Pb2ZrSnO6 in Pmm2 by LDA → volume 13.7 Å³ per atom
WSnSi in Cm by PET-OMAD-S (machine-learned potential) → volume 16.3 Å³ per atom
Ba2MnSnO6 in P-3m1, +0.5% axial strain in the [0001] direction by PBE → volume 15.9 Å³ per atom
rocksalt scandium antimonide in Fm-3m by PBE → volume 25.4 Å³ per atom [experiment: volume = 24.87 Å³/atom (diffraction)]
In5Sn in R32 by PBE → volume 27.8 Å³ per atom
CaCd2As2 in P-3m1 by PET-OMat-S (machine-learned potential) → volume 24.8 Å³ per atom [experiment: volume = 23.99 Å³/atom (diffraction)]
Sc2TaNbO8 in P2, P2 ordered phase, 75% dissimilar pairs by r2SCAN → volume 11.7 Å³ per atom
CuGaO2 in P3m1, at 6 GPa by PBE+D3 → volume 11.6 Å³ per atom [experiment: CuGaO2 (R-3m) at ambient pressure: volume = 11.32 Å³/atom (diffraction)]